Formula; Space group; Case; expt.; Theory; Remark; Result
Ba2GeO3; P21/c, monoclinic; -; -; r2SCAN; -; calculated band-gap energy 2.59 eV
ZrOSe; P4/nmm, tetragonal; -; -; vdW-DF-cx; -; volume per atom 16.5 Å³/atom
Hf2MoO7; Cc; -; -; r2SCAN+rVV10; -; formation energy from the elements -3.11 eV/atom
trüstedtite (Ni3Se4); -; -; -; r2SCAN; -; "shear modulus 36 GPa; elastic modulus 95 GPa"
BiLa2S5; P21/m, monoclinic; -; -; r2SCAN+rVV10; -; net spin moment 0.00 Bohr magnetons per atom
Re2CrO2F7; C2/c, monoclinic; -; -; r2SCAN+U; the magnetic order is undecided; "site magnetic moment (max.) 2.49 μB; magnetic polarization J 0.00 T; lowest energy among non-FM spin configurations, referenced to FM -110 meV per magnetic atom"
Zn2Cu3O5; P-4m2, tetragonal; -; -; r2SCAN; -; calculated smallest valence-to-conduction band separation at the same k-point 0.55 eV
Ba2As; I4/mmm, tetragonal; -; -; r2SCAN+rVV10; -; "site magnetic moment (max.) 0.06 μB; magnetic polarization J 0.00 T; absolute spin polarisation at the Fermi level 0.00 %"
IrV2O6; P321; -; -; r2SCAN; -; volume per atom 9.8 Å³/atom
CuCaO2; I41/amd, tetragonal; -; -; r2SCAN+U; not an altermagnet; "spin polarisation of the current along its most favourable direction 0.00 %; largest altermagnetic band splitting 0.00 eV; average altermagnetic spin splitting 0.000 eV"
SnPd2F12(0001) slab; R-3, rhombohedral; -; -; r2SCAN; -; ionization potential 10.23 eV
HgMnS2; I-42d; -; -; r2SCAN; -; net spin moment 0.00 Bohr magnetons per atom
ReTiCa2O6(111) slab; P21/c, monoclinic; -; -; r2SCAN; may be polar; surface energy 1.56 J/m2
InCuBaRaS4; P21/c, monoclinic; nonmagnetic calculation; -; r2SCAN; -; calculated band-gap energy 1.44 eV
Y2Cu2O5; I41/amd; -; Y2Cu2O5 (Pna21): formation enthalpy = -2210 kJ/mol (powder, 298.15 K); r2SCAN+U; -; formation energy from the elements -2.29 eV/atom
AlSr2AsO6; P63mc, hexagonal; -; -; r2SCAN; -; "crystallographic density D_x 5.42 g cm⁻³; cohesive energy per atom 5.37 eV/atom"
Cd4Hg3Te6I2; Cm, monoclinic; -; -; r2SCAN; -; net spin moment 0.00 Bohr magnetons per atom
TiNi2O4(100) slab; Fd-3m, cubic; -; -; r2SCAN+U; -; surface energy 1.55 J/m2
Fe2CaS4; P-3m1, trigonal; -; -; r2SCAN+rVV10; -; net spin moment 0.00 Bohr magnetons per atom
AlScNiS4; Cmc21, orthorhombic; -; -; r2SCAN+rVV10; -; calculated smallest valence-to-conduction band separation at the same k-point 1.14 eV
ZnMn3La2Ge4; P-4m2, tetragonal; -; -; r2SCAN; -; incompressibility 80 GPa
Tm2S3; Pnma, orthorhombic; -; -; r2SCANh; -; formation energy from the elements -2.41 eV/atom
Sn2Al2CuP5; P1, triclinic; -; -; r2SCAN+rVV10; -; formation energy from the elements -0.36 eV/atom
NbPdBiBaO6(10-14) slab; R3, rhombohedral; -; -; r2SCAN; may be polar; surface energy 0.70 J/m2